Computed values

r²SCAN-L predicts that CdTa3B8 (P6/mmm) (remark: doubtful: it relaxed to a cell whose proportions differ from the given one's by over 8%) has an energy of formation of -0.38 eV per atom.
GGA-PBEsol predicts that α-BeO has a volume of 6.9 Å³ per atom. Experiment gives it a volume of 6.90 Å³/atom (diffraction).
HSE gives TaAuAl (P6_3/mmc) an energy of formation of -0.23 eV per atom.
PBEsol+DMFT gives ZrV5O3 (P31m) a largest lasting moment of a d shell in the paramagnet of 0.603 μB, a largest instantaneous moment of a d shell of 1.973 μB and a mass enhancement of the quasiparticles of 1.661.
HSE predicts that YCo2NiB (P4/mmm) has a computed band gap of 0.00 eV.
WC gives Li2MgGeSe4 (I-4) a mean electron mass of 0.64 electron masses.
GGA-PBEsol predicts that ordered Mg0.2Cd0.8S (R3m) (-3.6% equibiaxial strain in (11-20), other strain components zero) (remark: without LO-TO splitting) has a top optical phonon of 398 cm⁻¹.
rev-vdW-DF2 gives BiSCl (P6_3mc) a computed smallest direct gap of 1.633 eV. In experiments on BiSCl (SbSI type, Pnma), the band gap is 1.89 eV.